First-principles data

| Formula | Space group | Case | Theory | Result | measured |
|---|---|---|---|---|---|
| Ge4Mo2O9 | No. 55 | - | r2SCAN+U | largest atomic magnetic moment 1.65 Bohr magnetons; J_s 0.00 T; energy of the lowest non-ferromagnetic order relative to the ferromagnetic state -467.3 meV per magnetic atom | - |
| Sn3Si | No. 2 | - | DFT (r2SCAN) | formation energy 0.06 eV per atom | - |
| OsSe6 | No. 4 | - | r2SCAN+rVV10 | formation energy -0.08 eV per atom | - |
| V5O8 | No. 9 | - | r2SCAN+U | bulk modulus 171 GPa | - |
| magnesium selenide (MgSe) | No. 136 | - | DD-RSH-CAM with spin-orbit coupling | calculated energy by which the lowest direct gap exceeds the band gap with the DD-RSH-CAM functional 0.00 eV | - |
| Ca3IrO5 | C2/c | - | DFT (r2SCAN) | calculated band gap 0.42 eV | - |
| ZnPtO2 | No. 6 | - | DFT (r2SCAN) | total magnetic moment per atom 0.00 μB per atom | - |
| Fe4AlGeO8 | P213 | (210) surface | DFT (r2SCAN) | surface energy per unit area 1.40 J/m2 | - |
| CoNi6Ga | No. 123 | - | DFT (r2SCAN) | largest atomic magnetic moment 2.20 Bohr magnetons; J_s 0.74 T; abs((N_↑ − N_↓)/(N_↑ + N_↓)) at E_F 77 %; energy of the lowest non-ferromagnetic order relative to the ferromagnetic state 24 meV per magnetic atom | - |
| sulphur (S) | No. 154 | - | r2SCAN+D4 | volume per atom 24.3 Å3/atom | S (Fddd): volume = 25.32 Å³/atom (diffraction) |
| cupric thiocyanate (Cu(SCN)2) | No. 2 | - | r2SCAN+rVV10 | formation energy 0.23 eV per atom | - |
| LiFeGe | No. 216 | - | DFT (r2SCAN) | shear modulus μ 28 GPa; modulus of elasticity 73 GPa | - |
| Bi2PtO6 | P312 | - | r2SCAN+rVV10 | D_calc 9.48 g/cm³; E_compound − E_competing phases 58 meV atom⁻¹; cohesion energy 4.15 eV per atom | - |
| SrCoRh | P4/nmm | double counting: fixed, bands: pbesol, kelvin: 600 | PBEsol+DMFT at 600 K with a fixed double counting | share of the density of states projected onto magnetic ions at the poorer gap edge in dynamical mean-field theory (0 if there is no gap or a wide band sets it) 0.00 % | - |
| beryllium nitride (Be3N2) | No. 224 | - | DFT (r2SCAN) | total magnetic moment per atom 0.00 μB per atom | - |
| Ta2O4Se | No. 141 | without spin polarization | r2SCAN+rVV10 | formation energy -2.68 eV per atom | - |
| LiTlS2 | No. 164 | - | r2SCAN+rVV10 | volume per atom 19.7 Å3/atom | - |
| Ag3GaI4 | No. 8 | compare: mixture | DFT-PBEsol | GGA-PBEsol atomic volume 33.16 Å3/atom; PBEsol formation energy -0.194 eV per atom | - |
| BaIn2RuO6 | No. 146 | - | DFT (r2SCAN) | volume per atom 13.3 Å3/atom | - |
| vanadium dihydride (VH2) | No. 139 | - | PBEsol+DMFT at 600 K with a fixed double counting, paramagnetic | energy gap from paramagnetic DMFT 0.0 eV; m*/m_DFT from DMFT 1.59; DMFT Sommerfeld coefficient C_el/T per formula unit 6.2 mJ/(mol K²); max. local √⟨m_z²⟩ (DMFT) 1.97 Bohr magnetons; largest long-time local moment (z component, paramagnetic DMFT) 0.50 Bohr magnetons | - |
| CuIrO2 | No. 2 | - | DFT (r2SCAN) | D_calc 10.95 g/cm³; E_compound − E_competing phases 84 meV atom⁻¹; cohesion energy 4.83 eV per atom; D(E_F) 0.45 per eV per atom | - |
| AlVBO5 | No. 14 | - | r2SCAN+U | calculated band gap 1.37 eV | - |
| AuIn2Bi | No. 164 | - | r2SCAN+rVV10 | formation energy -0.19 eV per atom | - |
| BiCu4O3 | No. 2 | - | r2SCAN+rVV10 | D_calc 7.99 g/cm³; E_compound − E_competing phases 70 meV atom⁻¹; cohesion energy 4.12 eV per atom | - |
| MnRu3Si4 | No. 1 | - | DFT (r2SCAN) | bulk modulus 203 GPa | - |
| Cs2HgSnO4 | No. 82 | - | GW (G₀W₀@HSE06) | calculated band gap 3.44 eV | - |
| BaB2O4 | R3c | - | G₀W₀@r2SCAN, before the exciton | calculated QP gap E_g (G₀W₀, no e–h interaction) 7.88 eV | - |
| BiScIrO6 | No. 188 | - | r2SCAN+rVV10 | D_calc 7.60 g/cm³; E_compound − E_competing phases 84 meV atom⁻¹; cohesion energy 5.24 eV per atom | - |
| Ni2FeSn | Fm-3m | - | DFT (r2SCAN) | formation energy -0.06 eV per atom | - |
| CuNi2CrO6 | No. 2 | - | r2SCAN+U | D_calc 5.17 g/cm³ | - |
| In2Sn2O5 | No. 13 | - | r2SCAN+rVV10 | volume per atom 16.3 Å3/atom | - |
| CrMnAsF | P4/nmm | - | r2SCAN+rVV10 | volume per atom 14.3 Å3/atom | - |